Calculated properties

* 2H beta-gallium monoselenide: HSE06@PBE theoretical smallest valence-to-conduction band gap at the same k-point 1.558 eV [experiment: smallest direct gap 1.97 eV (powder, diffuse reflectance)]
* β-trisilicon tetranitride, at 9 gigapascals: PBE theoretical smallest valence-to-conduction band gap at the same k-point 4.580 eV [experiment: Si3N4 (c (cubic), Fd-3m) at ambient pressure: band gap 4.8 eV]
* cadmium selenogallate in Fd3̄m, in the CdAl₂Se₄ lattice: PBEsol (remark: doubtful: the gap is so narrow that the bands may be crossed or inverted) theoretical smallest valence-to-conduction band gap at the same k-point 0.291 eV [experiment: unstrained CdGa2Se4 (I-4): smallest direct gap 2.5 eV (direct, photoconductivity)]
* ordered Ga₀.₅Al₀.₅As₀.₅Sb₀.₅ in R3m, at 3 gigapascals: GW (G0W0@PBE) theoretical smallest valence-to-conduction band gap at the same k-point 1.212 eV
* GeSi₅C₆ in P31m: GW (G0W0@PBE) theoretical smallest valence-to-conduction band gap at the same k-point 3.169 eV
* AlGa₂As₃ in I4̄m2: GW (G0W0@PBE) theoretical smallest valence-to-conduction band gap at the same k-point 1.406 eV
* vacancy-ordered double perovskite K2TiCl6 in Fm-3m, +1.6% uniaxial strain along [110]: PBE theoretical smallest valence-to-conduction band gap at the same k-point 2.108 eV
* SnSi2Ge3 in Imm2, -1% uniaxial strain along [010]: PBEsol theoretical smallest valence-to-conduction band gap at the same k-point 0.529 eV
* ordered InTe₀.₅Se₀.₅, 2D sheet: HSE06@PBE theoretical smallest valence-to-conduction band gap at the same k-point 1.775 eV
* CuCsH₂O₂ in C2: HSE06 theoretical smallest valence-to-conduction band gap at the same k-point 4.529 eV
* ordered PbS₀.₂₅Se₀.₅Te₀.₂₅ in Pm: GLLB-SC theoretical smallest valence-to-conduction band gap at the same k-point 2.043 eV
* ordered AgTa₀.₅Nb₀.₅O₃ in C2/c: HSE06@PBE theoretical smallest valence-to-conduction band gap at the same k-point 3.904 eV
* ordered AlSe₀.₆₂₅S₀.₃₇₅ in Cm: PBE+D3(BJ) theoretical smallest valence-to-conduction band gap at the same k-point 1.411 eV
* orthorhombic barium metatitanate, +2% biaxial strain parallel to (001): GW (G0W0@PBE) theoretical smallest valence-to-conduction band gap at the same k-point 3.973 eV [experiment: unstrained BaTiO3 (tetragonal, P4mm): smallest direct gap 3.05 eV (single crystal, 298 K, from k^2 extrapolation, optical absorption edge)]
* bismuth orthotantalate in Cmmm: HSE06@PBE theoretical smallest valence-to-conduction band gap at the same k-point 3.200 eV [experiment: BiTaO4 (P-1): band gap 2.77 eV (powder, UV-visible diffuse reflectance)]
* defect chalcopyrite ZnGa2Se4 in I-4: HSE06@PBE theoretical smallest valence-to-conduction band gap at the same k-point 2.207 eV [experiment: band gap 2.2 eV (defect chalcopyrite, 298 K, approximate)]
* Ga2AlP2Sb in Imm2, on the lattice of Ga2AlAs2Sb: PBEsol theoretical smallest valence-to-conduction band gap at the same k-point 0.456 eV
* bridgmanite (magnesium metasilicate) in Pnma: PBE+D3(BJ) theoretical smallest valence-to-conduction band gap at the same k-point 5.781 eV [experiment: MgSiO3 (enstatite, Pbca): band gap 8.8 eV (300 K, normal-incidence specular reflectance)]
* ordered W₀.₅Mo₀.₅O₃ in P4mm: PBE0@PBE theoretical smallest valence-to-conduction band gap at the same k-point 2.416 eV
* silver thioaluminate in P3m1, under uniaxial strain of +2% in the [11̄00] direction, other dimensions fixed: GW (G0W0@PBE) theoretical smallest valence-to-conduction band gap at the same k-point 2.872 eV [experiment: AgAlS2 (I-42d): band gap 3.19 eV (the energy of the direct band-edge exciton, at 300 K, by thermoreflectance spectroscopy, on a single crystal)]
* rock-salt RbBr in Fm-3m: PBE0@PBE theoretical smallest valence-to-conduction band gap at the same k-point 6.256 eV [experiment: band gap 7.7 eV (single crystal)]
* ordered MoS₁.₅Te₀.₅ in P3m1, +1.5% strain applied along the [0001] axis: B3LYP theoretical smallest valence-to-conduction band gap at the same k-point 1.769 eV
* ScIn₃O₆ in R3: PBE theoretical smallest valence-to-conduction band gap at the same k-point 1.991 eV
* cubic caesium tin chloride in Pm3̄m: MS2 theoretical smallest valence-to-conduction band gap at the same k-point 0.839 eV [experiment: optical gap 2.83 eV (at room temperature, by diffuse reflectance, on a powder)]
* yttrium monoaluminate in Imma, -0.75% strain applied along the [001] axis: HSE06@PBE theoretical smallest valence-to-conduction band gap at the same k-point 6.355 eV
* CdMgSSe in R3m: HSE06 theoretical smallest valence-to-conduction band gap at the same k-point 2.863 eV
* ordered Sn₀.₁₂₅Si₀.₈₇₅ in Pm: HSE06@PBE theoretical smallest valence-to-conduction band gap at the same k-point 0.789 eV
* Zr2PbSiO8 in I-4m2, +1.6% uniaxial strain along [001]: PBEsol theoretical smallest valence-to-conduction band gap at the same k-point 2.113 eV
* alpha-PbO2-type tin(IV) oxide in Pbcn: HSE06@PBE theoretical smallest valence-to-conduction band gap at the same k-point 2.999 eV [experiment: SnO2 (Pbcn): band gap 3.74 eV (film, optical transmission)]
* KAg2PS4 in I-42m: LDA (VWN) theoretical smallest valence-to-conduction band gap at the same k-point 1.655 eV
* BiSn₂Sb₃Te₈ in Cm, +0.75% biaxial strain parallel to (100): rev-vdW-DF2 (remark: doubtful: the gap is so narrow that the bands may be crossed or inverted) theoretical smallest valence-to-conduction band gap at the same k-point 0.110 eV
* ordered Ge₁.₅Si₁.₅N₄ in R3̄m: PBEsol theoretical smallest valence-to-conduction band gap at the same k-point 2.717 eV